With SCAN, we obtain for orthorhombic CsLu7Se11 (space group Cmce) a calculated direct gap E_g^dir of 1.92 eV.
Calculations on AuBe5-type ZrNi5 with r2SCAN+rVV10 yield a magnetic moment per atom of 0.26 μB/atom.
With vdW-DF-cx, we obtain for Nb2AlC MAX phase a B_0 of 184 GPa. In the lab, it shows a bulk modulus of 209 GPa (MAX phase).
With r2SCAN with spin-orbit coupling, we obtain for tetragonal BiOCl (space group P4/nmm) (on the r2SCAN+rVV10 structure) a calculated band-gap energy of 2.68 eV. When BiOCl (P4/nmm) is measured, the band gap is 3.2 eV (tetragonal).
Calculations on AlSb (space group F-43m) with BEEF-vdW (remark: without LO-TO splitting) yield a highest Γ-point phonon frequency of 303 cm⁻¹. When it is measured, the highest zone-centre phonon is 319 cm⁻¹ (infrared reststrahlen reflectivity).
Calculations on EuBiW2O9 (space group Pnma) with PBE+U yield an average volume per atom of 14.6 Å^3/atom. In experiments on it, the volume is 13.99 Å³/atom (293 K, diffraction).
With r2SCANh, we obtain for monoclinic CsBa2SnS4Cl (space group P21/c) a lattice parameter a of 10.026 Å, a length of lattice vector b of 8.893 Å, a lattice parameter c of 12.668 Å and a unit-cell angle β of 90.88 degrees.
With r2SCAN with independent particles and HSE06's gap, at long wavelengths, we obtain for orthorhombic lithium metagermanate (space group Cmc21) (single point on the r2SCAN geometry) an index of refraction (n) of 1.67 and a Δn of 0.0279. Experiment gives it a refractive index of 1.7 (at 589 nm).
Calculations on triclinic Na2Be4(B2O5)(BO3)2 (space group P1) (single point on the r2SCAN geometry) with PBEsol-1/2 yield a calculated band-gap energy of 8.14 eV.
Calculations on orthorhombic calcium tantalum oxynitride (space group Pmc21) with r2SCAN0 yield an average volume per atom of 12.1 Å^3/atom.
With optB86b-vdW, we obtain for tetragonal cadmium arsenide (space group I41/acd) a ΔE_f of -0.05 eV/atom. Measurements on Cd3As2 (I41/acd) find a formation enthalpy of -10 kcal/mol (298 K).
With HSE, we obtain for scheelite-type PbWO4 (space group I41/a) a lattice parameter a of 5.494 Å and a lattice parameter c of 12.110 Å. Experimentally, it has a = 5.44, c = 12.01 Å (tetragonal).